First-principles data

rhombohedral CdMgSSe (R3m) by DFT-PBE -> calculated minimum direct energy gap 1.189 eV
orthorhombic NiMn₂La₂ (Cmce) by DFT-PBE -> net spin moment 1.06 μ_B/atom
monoclinic MoPb₂O₅ (C2/m), under uniaxial strain of +1% in the [010] direction by DFT (r2SCAN) -> lattice parameter a 14.19 Å, lattice parameter b 5.879 Å, cell length c 7.350 Å, theoretical density 6.979 g/cc, mean nearest-neighbor separation 1.977 Å, d_min(O–first shell) 1.767 Å [experiment: MoPb2O5 (C2/m): a = 14.217, b = 5.787, c = 7.329 Å (powder X-ray diffraction, on the paper's own axes); unstrained MoPb2O5 (C2/m): density = 7.1 g/cm³ (single crystal)]
Li2Zn2AlSb (R3m), -1% uniaxial strain along [0001] by rev-vdW-DF2 -> calculated band-gap energy 0.00 eV
rhombohedral WSiC₂ (R3m), under uniaxial strain of +1.5% in the [0001] direction by DFT-PBEsol -> lattice parameter a 3.080 Å, cell length c 17.00 Å, theoretical density 8.420 g/cc, mean nearest-neighbor separation 1.934 Å, d_min(W–first shell) 2.028 Å, distance from tungsten to the furthest atom in its first coordination sphere 2.149 Å
orthorhombic Mn₄Li₁₂SO₁₁ (Amm2) by DFT-PBEsol (remark: not the ground state) -> theoretical density 2.892 g/cc, mean nearest-neighbor separation 1.892 Å, lattice parameter a 3.572 Å, lattice parameter b 12.76 Å, cell length c 12.88 Å, avg. NN distance at the Mn site (4 neighbors) 1.928 Å
rhombohedral In₄CdAs₄S (R3m), (101̄0) in-plane biaxial strain of +1.5%, no out-of-plane cell relaxation by DFT (LDA) -> calculated band-gap energy 0.00 eV
orthorhombic TiSi (Cmmm) by DFT (r2SCAN) -> DOS within ~0.2 eV of EF 0.522 states/eV per atom
ThNi5 (P6/mmm) by DFT-PBEsol -> lattice parameter a 4.870 Å, cell length c 3.935 Å, theoretical density 10.79 g/cc, mean nearest-neighbor separation 2.484 Å, d_min(Th–first shell) 2.812 Å, distance from thorium to the furthest atom in its first coordination sphere 3.131 Å [experiment: a = 4.92, c = 3.99 Å (Zn5Ca type)]
tetragonal LaSi₂ (I4/mmm) by DFT-PBE -> DOS within ~0.2 eV of EF 0.479 states/eV per atom, mean Fermi velocity ⟨vF⟩ 6.437 10⁵ m/s
trigonal FeTlCaF₆ (P3̄1c) by DFT (r2SCAN) -> net spin moment 0.56 μ_B/atom
trigonal Zn₃S₂Te (P3m1), biaxial ε∥ = +2%, (0001) plane by HSEsol -> calculated minimum direct energy gap 1.339 eV